Formula	Symmetry	System	Functional	Remark	Result	lab value
BaSr5O6	C2/m	-	r2SCAN	-	elongation of the crystal's equilibrium form 1; flatness of the equilibrium crystal habit 1.001; area fraction of the dominant facet family in the Wulff shape 67 %; average surface energy of the equilibrium crystal shape 0.56 J/m^2; energy of formation for a particle 5 nanometres in size -2.831 eV per atom; particle sphericity from the Wulff construction 0.81	-
Pt2AuH2	I4/mmm	(114) surface	r2SCAN	on (114), nearest to Pt	DFT-r2SCAN reaction barrier for H2 dissociation from the adsorbed molecular precursor 0.01 eV; H2 dissociated-state energy with the fragments next to each other (r2SCAN meta-GGA) -0.50 eV	-
Sr3MgSi2O8	C2/c	neutral Si vacancy, Si-rich	r2SCAN	-	defect formation energy 13.1 eV	-
ZnSn(BO3)2	R-3	-	r2SCAN	-	bulk modulus K 170 GPa	-
Sc2Ni3Si4	Cmce	-	r2SCAN	-	mean energy for a set of vacant lattice sites 1.53 eV	-
SrCaYRuO6	P21	-	r2SCAN	-	magnetic moment per atom 0.0 μ_B/atom	-
Zr5Sn3C	P63/mcm	-	r2SCAN	-	cell volume per atom 20 Å³ per atom	volume = 19.82 Å³/atom (diffraction)
Ba2Sr5Ca5	C2/m	-	r2SCAN	-	magnetic moment per atom 0.0 μ_B/atom	-
ThTaN3(110) slab	Pnma	-	r2SCAN	-	γ_surf 1.0 J/m^2	-
WMoSi4(110) slab	P4/mmm	-	the study of adsorption in HSE06+D4 (starting from r²SCAN's structures)	-	ΔE_ads of O (HSE06-D4) -1.14 eV	-
hexagonal NiTe	-	-	r²SCAN+rVV10	-	formation energy -0.2 eV per atom	formation enthalpy = -37.6 kJ/mol (NiAs type, 298 K)
NbMo2Re	F-43m	-	r2SCAN	-	formation energy -0.2 eV per atom	-
Y4ZrSi3	P-31m	-	PBEsol	-	cell volume per atom 23 Å³ per atom	-
Ag2Ga2Te3S	C2	-	r²SCAN+rVV10	-	volumetric mass density 5.79 g/cm^3; signed distance to the hull of all other phases (positive above) 20 meV/atom; cohesive energy of the solid 3.24 eV per atom	-
Ag2SiS3	P21/c	-	r2SCAN	-	formation energy -0.5 eV per atom	-
Co21Sn2B6	Fm-3m	Cu in dilute solid solution	r2SCAN	-	dissolution energy of copper 0.11 eV; dissolution energy of copper at saturation 0.11 eV; ΔV per Cu atom -0.3 Å³; solution enthalpy difference (at saturation minus from the element) 0.00 eV	-
HfAu9	C2/m	-	r2SCAN	-	calculated energy gap 0.0 eV	-
Ba7NiTa16O48	Cm	-	B3LYP	-	cell volume per atom 16 Å³ per atom	-
VCoAl	Cmcm	-	r2SCAN	-	maximum atomic magnetic moment μ_max 0.63 Bohr magnetons; μ_0M_s 0.00 T; magnitude of the spin polarization at the Fermi level 0.00 %; min(E_non-FM) − EFM -8 meV per magnetic atom	-
Cd5TeS4	I-4m2	-	HSE06	-	calculated energy gap 1.3 eV	CdS0.8Te0.2 (alloy, wurtzite, P63mc): optical gap = 2.0 eV (film, direct allowed transition, optical transmission)
cubic PbZrO3(100) slab	-	-	r2SCAN	perhaps lowered by a distortion	γ_surf 1.0 J/m^2	-
α-As4S4	-	-	an optimally tuned hybrid (PBE-based)	-	tuned amount of Fock exchange in the short range 25.0 %; spread of the Wannier function used for tuning 2.28 Å²	-
TlBiTe2	R-3m	-	r²SCAN+rVV10	-	volumetric mass density 7.97 g/cm^3; signed distance to the hull of all other phases (positive above) -37 meV/atom; cohesive energy of the solid 2.80 eV per atom	density = 8.06 g/cm³
wolframite-type FeVO4	-	-	r²SCAN+U	-	volumetric mass density 4.76 g/cm^3; signed distance to the hull of all other phases (positive above) 31 meV/atom	FeVO4 (P-1): density = 3.68 g/cm³